formula; symmetry; case; observed; method; remark; result
CoRuS4; P21/c; -; -; DFT-r2SCAN; -; formation enthalpy -0.57 eV per atom
Mo₂ZnO₄(1 1 0) surface; Fd3̄m; -; -; r2SCAN+U; -; ionization potential 4.28 eV
Zr₂CaBaO₆; Imm2; -; -; DFT-r2SCAN; -; calculated band-gap energy 4.26 eV
NiLaB; Pnma; -; -; DFT-r2SCAN; -; "theoretical density 6.74 g/cm3; E_hull (compound itself excluded from the hull) 77 meV atom⁻¹; cohesive energy 5.28 eV per atom; density of states at the Fermi energy 0.49 per eV per atom"
ScAsO₄; I4₁/a; -; -; AFQMC on the volume (with the RPA's size correction); -; "V_AFQMC 10.24 Å³/atom; volume correction ΔV/V from AFQMC -0.8 %; B_AFQMC 176 GPa"
ZnNi₂Fe; Fm3̄m; -; -; DFT-r2SCAN; -; "maximum local magnetic moment 3.16 μB; magnetic polarization J 1.08 T; magnitude of the spin polarisation of the Fermi-level density of states 68 %; lowest energy among non-FM spin configurations, referenced to FM 13 meV per magnetic atom"
TiKO₂; P4₁2₁2; -; -; r2SCAN+rVV10; -; "maximum local magnetic moment 0.57 μB; magnetic polarization J 0.18 T; lowest energy among non-FM spin configurations, referenced to FM 8 meV per magnetic atom"
SnCuW₂; P3̄m1; -; -; DFT-r2SCAN; -; net magnetization 0.00 Bohr magnetons per atom
CrRu2Rh2; I4/mmm; -; -; DFT-r2SCAN; -; bulk elastic modulus 251 GPa
AlRuMnHf₃O; F4̄3m; -; -; DFT-r2SCAN; -; "maximum local magnetic moment 3.20 μB; magnetic polarization J 0.00 T; magnitude of the spin polarisation of the Fermi-level density of states 0.00 %; lowest energy among non-FM spin configurations, referenced to FM -17 meV per magnetic atom"
VN; P6₃/mmc; -; VN (NaCl type, Fm-3m): shear modulus 142 GPa, Young's modulus 357 GPa; DFT-r2SCAN; -; "shear elastic modulus 230.8 GPa; elastic modulus 567 GPa"
MnBiF₆; P2₁/c; -; -; r2SCAN+U+rVV10; the magnetic order is undecided; net magnetization 0.00 Bohr magnetons per atom
Cd₄CuO₅; I4/m; -; -; r2SCAN+U; -; net magnetization 0.00 Bohr magnetons per atom
Ga₅CaSi₃; C2/m; NM calculation; -; DFT-r2SCAN; -; formation enthalpy -0.20 eV per atom
Ac₅Ge₈; C2/c; -; -; DFT-HSE06; -; "theoretical density 7.83 g/cm3; E_hull (compound itself excluded from the hull) 7 meV atom⁻¹"
Sc6Ir2B; P4/mmm; -; -; DFT-r2SCAN; -; formation enthalpy -0.50 eV per atom
Ni₄Si₃B(0 1 1) surface; Pm; NM calculation; -; DFT-r2SCAN; -; surface energy 1.50 J m-2
Ni₃GeO₅; P2₁/c; -; -; r2SCAN+U; -; "theoretical density 6.17 g/cm3; E_hull (compound itself excluded from the hull) 39 meV atom⁻¹"
IrTh₃H₄O₄; Amm2; -; -; DFT-r2SCAN; -; "theoretical density 10.97 g/cm3; E_hull (compound itself excluded from the hull) 35 meV atom⁻¹; cohesive energy 6.13 eV per atom; density of states at the Fermi energy 0.23 per eV per atom"
MoSbO₅; P1; -; -; r2SCAN+rVV10; -; "theoretical density 5.70 g/cm3; E_hull (compound itself excluded from the hull) 40 meV atom⁻¹; cohesive energy 5.12 eV per atom"
Al₈Fe₄La; P1; -; -; DFT-r2SCAN; the magnetic order is undecided; net magnetization 0.00 Bohr magnetons per atom
BiInCs₂; Ibca; -; -; DFT-r2SCAN; -; net magnetization 0.00 Bohr magnetons per atom
K₆RbCs₂P₃(0 1 1) surface; Pmmn; -; -; DFT-r2SCAN; -; surface energy 0.20 J m-2
Fe₃Ba₂NaO₇; P4̄2₁m; -; -; r2SCAN+U; -; "energy lowering from the trial's own spin structure to the most stable one found, whether collinear or non-collinear 11.6 meV per magnetic atom; non-collinear energy gain ΔE at fixed cell and atomic positions 12.7 meV per magnetic atom; angle between the nearest non-collinear spins 135 °; stabilisation energy of non-collinear magnetic order with respect to the lowest-energy collinear order 10.6 meV per magnetic atom; energy gain of noncoplanar order over the lowest coplanar or collinear state 0.0 meV per magnetic atom; stabilization energy of the lowest collinear or noncollinear state relative to the ferromagnet 157 meV per magnetic atom"
Ca₆As₂S₃; C2/m; -; -; r2SCAN+rVV10; -; calculated band-gap energy 0.58 eV
Mg₃B₆C₈; C222₁; -; -; DFT-r2SCAN; -; bulk elastic modulus 154 GPa
FeCuO₂; P3m1; -; -; r2SCAN+U; -; "energy gain ΔE of the spin-spiral (SS) state vs. the lowest collinear state 10.1 meV per magnetic atom; twist rate of the spin spiral 743 ° per nm; real-space periodicity of the spiral magnetic order 5 Å; angular deviation δθ from collinearity for the nearest twisted spin pair in the magnetic spiral 60 °"
FeNaO₂; Pna2₁; -; FeNaO2 (R-3m): saturation moment per atom 1.25 μB (in a saturating field, pulsed-field magnetization to 25 T); DFT-HSE06; -; net magnetization 0.00 Bohr magnetons per atom
CoHfO3; P63mc; -; -; r2SCAN+U; -; formation enthalpy -2.72 eV per atom
ZrRhAlO₅; Pc; -; -; DFT-r2SCAN; -; "theoretical density 6.01 g/cm3; E_hull (compound itself excluded from the hull) 60 meV atom⁻¹; cohesive energy 6.28 eV per atom"
delta-MoC; -; -; density 9.15 g/cm³ (fcc); DFT-r2SCAN; -; "theoretical density 8.65 g/cm3; E_hull (compound itself excluded from the hull) 319 meV atom⁻¹; cohesive energy 6.46 eV per atom; density of states at the Fermi energy 0.58 per eV per atom"
TeSO; P1; -; -; r2SCAN+rVV10; -; formation enthalpy -0.55 eV per atom